EV93 run on KBaBi, (11-20)-oriented film, film thickness ~12 Å finished: theoretical band gap = 0.00 eV
HSE run on AuAsTe(010) surface (space group Cm), 4.0-Å-thick slab finished: theoretical band gap = 0.00 eV
OFR2 run on MnP-type vanadium(II) sulfide finished: density of states within about 0.2 eV of the Fermi level = 0.911 states/eV per atom
HSE run on La₂Pt₃InGa₄ (space group P-4m2), neutral Ga_La, relative to the pure elements, supercell of 30 atoms (remark: doubtful: it includes the strain energy of another functional's geometry) finished: formation energy = 4.09 eV
HSE run on RbKMoCl4Br2 (space group C2) finished: volume = 31.0 Å³ per atom
GGA-PBEsol run on 6H-perovskite Ba₃CaRu₂O₉, neutral Va_O (next to 2 Ru), periodic cell with 30 atoms (remark: not the ground state; doubtful) finished: net spin moment of the cell = 6.051 μB
GGA-PBEsol run on Ba₂TbSbO₆(110) surface (space group Fm-3m), 6.0-Å-thick slab finished: net magnetic moment = 0.60 μB per atom
GGA-PBEsol run on LaIrGe2 (space group Cmcm), (001) surface, 8.7 Å film finished: surface energy = 1.22 J/m²
r²SCAN+SOC run on WB2 (space group R-3m), (11-20) surface, 9.0 Å film finished: density of states within about 0.2 eV of the Fermi level = 0.368 states/eV per atom
MACE-MPA-0 (machine-learned potential) run on Ta₃Mn₃Co₃AlGa₂ (space group Imm2) finished: volume = 13.2 Å³ per atom
HSE run on Pd₂SnTe₃Se₃ (space group Cm), neutral Hᵢ, periodic cell with 27 atoms finished: density of states within about 0.4 eV of the Fermi level = 0.350 states/eV per atom
LDA run on Ag₄Zn₅(100) surface (space group I4/mmm), 4.1-Å-thick slab finished: work function = 3.67 eV
r²SCAN+SOC run on BaGa₃Si (space group I4mm), neutral Si_Ga (4-fold site), relative to the pure elements, supercell of 45 atoms (remark: doubtful: it includes the strain energy of another functional's geometry) finished: formation energy = 0.71 eV
r²SCAN run on TaMo₃(100) surface (space group C2/m), 4.7-Å-thick slab finished: density of states within about 0.2 eV of the Fermi level = 1.146 states/eV per atom
SevenNet-0 (machine-learned potential) run on Y₆LaSbO₁₂ (space group R-3) finished: elastic constant C44 = 47.35 GPa, highest zone-centre vibration of the computed cell = 557.5 cm⁻¹, Poisson's ratio (Hill average) = 0.337, longitudinal speed of sound in a polycrystal = 5.988 km/s, transverse speed of sound in a polycrystal = 2.970 km/s, elastic Debye temperature = 395.1 K
vdW-DF-C09 run on CaLaCo₄P₄(101) surface (space group P4/mmm), 7.1-Å-thick slab finished: theoretical band gap = 0.00 eV
r²SCAN+SOC run on SrPd2Si2 (space group I4/mmm), (100) surface, 10.7 Å film finished: density of states within about 0.2 eV of the Fermi level = 0.512 states/eV per atom
GGA-PBEsol run on Sr3Pt7Au2 (space group C2/m), Cd substituting for Au, 1 in 6 finished: substitution energy = -0.13 eV
PBEsol+D3 run on Ag2In2SO3 (space group Pm), neutral Ag vacancy (next to 2 O), 32-atom cell finished: theoretical gap between filled and empty levels = 0.000 eV
GGA-PBEsol run on TaSi₂C₃(110) surface (space group Cmc2₁), 9.8-Å-thick slab finished: surface energy = 2.54 J/m²
GGA-PBEsol run on LuAu4 (space group I4/m), (101) surface, 10.5 Å film finished: surface energy = 1.51 J/m²
rVV10 run on Eu₃Bi₂S₄F₄ (space group I4/mmm) finished: net magnetic moment = 1.55 μB per atom [experiment: saturation moment per atom 1.291 μB (polycrystal, saturation value of a Brillouin fit to M(H) at 5 K)]
PET-MAD-S 1.6 (machine-learned potential) run on Hf2TiGe2 (space group P4/mbm), neutral C interstitial, 30-atom cell, from the pure elements finished: formation energy = -1.19 eV
r²SCAN run on Mg₃YSc₃, (0001)-oriented film, thickness t ≈ 13 Å (ordered-cell indices), Cd substitution at the outermost Mg sites finished: work function = 3.77 eV
GGA-PBEsol run on FeZn₂(001) surface (space group Cmcm), 10.5-Å-thick slab finished: net magnetic moment = 0.74 μB per atom
HSE run on Ir₃InB (space group R-3m) finished: density of states within about 0.4 eV of the Fermi level = 0.315 states/eV per atom
OFR2 run on Fe₃GaSn₂ (space group P6/mmm) finished: largest spin moment on one atom = 2.127 μB
r²SCAN+D3(BJ) run on Sc₄InAl₂N₇ (space group R-3m) (remark: doubtful: it includes the strain energy of another functional's geometry) finished: formation energy = -1.64 eV per atom
r²SCAN run on In₂Ga₂P₃As (space group Cm) finished: theoretical widest gap near the Fermi level = 0.872 eV, theoretical gap between filled and empty levels = 0.872 eV
HSE run on SnInSbTe₄ (space group R3m), two-dimensional (2D) nanosheet, thickness 1 layer finished: theoretical band gap = 0.60 eV
GGA-PBEsol run on La₂IrPd (space group P4/mmm), Co_Ir, substitution level 1/8 finished: density of states within about 0.4 eV of the Fermi level = 0.631 states/eV per atom
GGA-PBEsol run on SrPdMnGe₂ (space group I-4m2) finished: lowest optical phonon at the zone centre (negative if imaginary) = 79.80 cm⁻¹